Simulation summary

Formula & Space group & Case & Method & Remark & Calculated smallest direct gap [eV] & expt. \\
\hline
ZnCu$_2$SiSSe$_3$ & Cm, no. 8 & - & HSE06 hybrid DFT & - & 1.782 & - \\
Ba2ZrTiN4 & P4mm & +2.4% biaxial strain in the (001) plane, other dimensions held & DD-RSH-CAM & - & 2.434 & - \\
wurtzite BP & - & ε = +3% along [11$\bar{2}$0], all other strain components zero & rMGGAC & - & 2.849 & BP (F-43m): smallest direct gap 4.25 eV (film, photo- and electroreflectance) \\
Zn$_4$SnTe$_5$ & Imm2, no. 44 & - & DD-RSH-CAM+SOC & - & 1.892 & - \\
LuCuO2 & P63/mmc & - & HSE06 hybrid DFT & - & 4.138 & - \\
rocksalt BaTe & Fm$\bar{3}$m, no. 225 & (110) biaxial strain, ε = +1.5% & GW (G0W0 from PBE) & - & 2.888 & - \\
Ba$_2$NF & R$\bar{3}$m, no. 166 & pressure: 6 GPa & GW (G0W0 from PBE) & - & 1.585 & - \\
SrTe & P6$_3$/mmc, no. 194 & -1.2% uniaxial deformation along [11$\bar{2}$0] & GW (G0W0 from r²SCAN) & - & 3.448 & unstrained SrTe (Fm-3m): smallest direct gap 3.6 eV (optical spectroscopy) \\
Rb$_2$GeF$_6$ & Fm$\bar{3}$m, no. 225 & with the lattice vectors of Cs$_2$GeF$_6$ & GLLB-SC & - & 11.06 & - \\
AlN & F-43m & +1.5% uniaxial strain along [111], other dimensions held & GW (G0W0 from HSE06) & - & 6.288 & AlN (F-43m): smallest direct gap 5.93 eV (film, spectroscopic ellipsometry) \\
AlYF$_6$ & Fm$\bar{3}$m, no. 225 & - & BLYP & - & 7.298 & - \\
Cu$_2$Mg$_2$Ba$_3$As$_4$ & P$\bar{3}$m1, no. 164 & - & GGA-PBEsol & doubtful: the gap is so narrow that the bands may be crossed or inverted & 0.545 & - \\